{"formula": "NbPd2Al", "sg": "P4/mmm", "case": "at 6 GPa", "xc": "r²SCAN", "remark": "without LO-TO splitting", "top zone-centre optical mode [cm-1]": 332}
{"formula": "NbCu2Ag", "sg": "P4/mmm", "xc": "r²SCAN", "density of states N(E) averaged over approximately E_F ± 0.2 eV [states/eV per atom]": 0.592, "⟨v_F⟩ [10⁵ m/s]": 4.798, "isotropically averaged Drude plasma energy [eV]": 5.935, "Drude ħω_p (ab-plane component) [eV]": 6.591, "Drude ħω_p (c-axis component) [eV]": 4.334, "ρ × λ (directional average) [10⁻¹⁶ Ω m²]": 8.504}
{"formula": "GaZn5", "sg": "P-3m1, No. 164", "xc": "PET-MAD-S 1.6 (machine-learned potential)", "volume per atom [Å³ per atom]": 14.9}
{"formula": "CoLuOP", "sg": "P4/nmm, No. 129", "case": "+1.5% (001) biaxial strain, out-of-plane dimension fixed", "xc": "r²SCAN", "mean NN distance [Å]": 2.201, "shortest P–X distance (X in the first shell) [Å]": 2.204, "distance from phosphorus to the furthest atom in its first coordination sphere [Å]": 2.204}
{"formula": "PtS (platinum monosulfide)", "sg": "P42/mmc, No. 131", "xc": "revTPSS", "volume per atom [Å³ per atom]": 18.6, "experiment": "volume = 18.36 Å³/atom (diffraction)"}
{"formula": "Sr2Rh3Al", "sg": "R-3m", "xc": "PET-OMat-S (machine-learned potential)", "Voigt–Reuss–Hill shear modulus [GPa]": 35.00, "Young's modulus (Voigt–Reuss–Hill average) [GPa]": 92.88, "second-order elastic constant C11 [GPa]": 145.2, "second-order elastic constant C12 [GPa]": 61.45, "second-order elastic constant C13 [GPa]": 57.80, "second-order elastic constant C33 [GPa]": 160.3}
{"formula": "Zr2Nb2CN3", "sg": "Cmmm", "xc": "MACE-MPA-0 (machine-learned potential)", "incompressibility [GPa]": 270}
{"formula": "ordered MgSe0.2Te0.8", "sg": "I-4m2, No. 119", "case": "ε_biax = -1% in the (001) plane", "xc": "r²SCAN", "wavenumber of the lowest-lying optical phonon at the Brillouin zone centre (negative if imaginary) [cm-1]": 40.56, "average electronic part of the relative permittivity": 4.860, "orientationally averaged refractive index in the long-wavelength limit": 2.204, "Δn (n_e − n_o)": 0.010}
{"formula": "Ba2H2Se", "sg": "I4/mmm, No. 139", "xc": "r²SCAN+D3(BJ)", "formation energy per atom [eV/atom]": -1.33}
{"formula": "InLuSe2", "sg": "R3m, No. 160", "xc": "rVV10", "volume per atom [Å³ per atom]": 28.3}
{"formula": "Na2La2Se3S", "sg": "Cm", "xc": "r²SCAN+D3(BJ)-ATM", "reciprocal of the direction-averaged inverse hole effective mass [m_0]": 1.426}
{"formula": "ordered Mg0.25Zn0.75O", "sg": "Cmmm, No. 65", "case": "uniaxial [100] strain of -3.6%", "xc": "PBEsol on HSE06 bands + SOC", "electron mobility averaged over all directions at 300 K [cm² V⁻¹ s⁻¹]": 262.2, "electron mobility along the stress direction at 300 K [cm² V⁻¹ s⁻¹]": 274.9, "electron mobility μ_e at 300 K averaged over directions normal to the stress axis [cm² V⁻¹ s⁻¹]": 255.9}
{"formula": "Ca3MgO", "sg": "Pm-3m, No. 221", "case": "same cell size and shape as Ba3MgO", "xc": "r²SCAN", "mean NN distance [Å]": 3.029, "average of the 2 shortest interatomic distances from the Ca site [Å]": 2.797}
{"formula": "CGe11", "sg": "P3m1, No. 156", "xc": "optPBE-vdW", "density of states N(E) averaged over approximately E_F ± 0.4 eV [states/eV per atom]": 0.127}
{"formula": "La4N2Te3", "sg": "C2/c, No. 15", "xc": "N12-SX", "calculated lowest direct bandgap [eV]": 1.813}
{"formula": "ZrRhNiZn", "sg": "F-43m", "xc": "PBEsol", "wavenumber of the lowest-lying optical phonon at the Brillouin zone centre (negative if imaginary) [cm-1]": 146.9}
{"formula": "L12 PtNi3", "sg": "Pm-3m", "case": "+2% biaxial strain in the (110) plane", "xc": "AM05", "density of states N(E) averaged over approximately E_F ± 0.2 eV [states/eV per atom]": 1.734, "⟨v_F⟩ [10⁵ m/s]": 2.414, "spin polarization near the Fermi level [%]": -65.52, "maximum atom-resolved spin moment [Bohr magnetons]": 0.676}
{"formula": "AlCsSSe", "sg": "Ama2, No. 40", "case": "uniaxial [001] strain of -0.5%", "xc": "r²SCAN", "wavenumber of the lowest-lying optical phonon at the Brillouin zone centre (negative if imaginary) [cm-1]": 28.51, "average electronic part of the relative permittivity": 3.182, "orientationally averaged refractive index in the long-wavelength limit": 1.784}
{"formula": "Ca3P4Zn2", "sg": "C2/m, No. 12", "xc": "SevenNet-0 (machine-learned potential)", "formation energy per atom [eV/atom]": -0.90}
{"formula": "As2In3PTe3Zn3", "sg": "Cm, No. 8", "xc": "r²SCAN+SOC", "formation energy per atom [eV/atom]": -0.46}
{"formula": "AgCuS (silver copper sulfide)", "sg": "P63/mmc, No. 194", "xc": "HSE06", "calculated band gap E_g [eV]": 0.00, "experiment": "AgCuS (room-temperature orthorhombic (beta), Cmc21): band gap = 1.25 eV (powder, 300 K, diffuse reflectance)"}
{"formula": "InLaSe2", "sg": "Amm2, No. 38", "xc": "mBEEF", "remark": "doubtful: the gap is so narrow that the bands may be inverted", "average electron effective mass [m_0]": 0.63}
{"formula": "AsGePZn", "sg": "R3m, No. 160", "case": "external pressure of 1 GPa", "xc": "OFR2", "volume per atom [Å³ per atom]": 20.8}
{"formula": "Ga3TiV2", "sg": "Cmmm, No. 65", "case": "uniaxial [010] strain of -2.4%", "xc": "r²SCAN+SOC", "density of states N(E) averaged over approximately E_F ± 0.2 eV [states/eV per atom]": 0.483, "E(ε) − E(0) [meV/atom]": 3.040, "σ (uniaxial, tension positive) [GPa]": -2.755}
{"formula": "PdPt2Sc", "sg": "P4/mmm, No. 123", "xc": "HSEsol", "calculated band gap E_g [eV]": 0.00}
{"formula": "BaLi2Te2", "sg": "I4/mmm, No. 139", "xc": "HSE06", "unit cell dimension a [Å]": 4.403, "unit cell dimension c [Å]": 14.61, "theoretical density [g/cm^3]": 4.766, "mean NN distance [Å]": 2.956}
{"formula": "Cd2HgMg3S6", "sg": "C2/m, No. 12", "xc": "HSE06", "calculated band gap E_g [eV]": 2.42}
{"formula": "GaIn3PSb3", "sg": "R3m, No. 160", "xc": "PET-OMat-S (machine-learned potential)", "second-order elastic constant C44 [GPa]": 18.59, "polycrystalline Poisson's ratio ν (Hill average)": 0.279, "H_V (empirical estimate) [GPa]": 3.213, "aggregate compressional wave velocity V_P [km s⁻¹]": 3.651, "v_t (polycrystal) [km s⁻¹]": 2.022, "Debye temperature (elastic) [K]": 210.5}
{"formula": "AlCuGe", "sg": "F-43m, No. 216", "xc": "r²SCAN", "calculated band gap E_g [eV]": 0.00}
{"formula": "Co4Fe3Ge", "sg": "P4/mmm, No. 123", "xc": "PET-OMat-S (machine-learned potential)", "Voigt–Reuss–Hill shear modulus [GPa]": 72.52, "Young's modulus (Voigt–Reuss–Hill average) [GPa]": 189.3, "second-order elastic constant C11 [GPa]": 293.4, "second-order elastic constant C12 [GPa]": 51.38, "second-order elastic constant C13 [GPa]": 139.7, "second-order elastic constant C33 [GPa]": 209.6}
{"formula": "ordered MgSe0.5Te0.5", "sg": "R-3m, No. 166", "case": "external pressure of 1 GPa", "xc": "HSE06", "calculated lowest direct bandgap [eV]": 2.112}
{"formula": "ordered CdGa0.5Al0.5", "sg": "C2/m, No. 12", "xc": "PBEsol+D3", "density of states N(E) averaged over approximately E_F ± 0.2 eV [states/eV per atom]": 0.343, "⟨v_F⟩ [10⁵ m/s]": 12.50}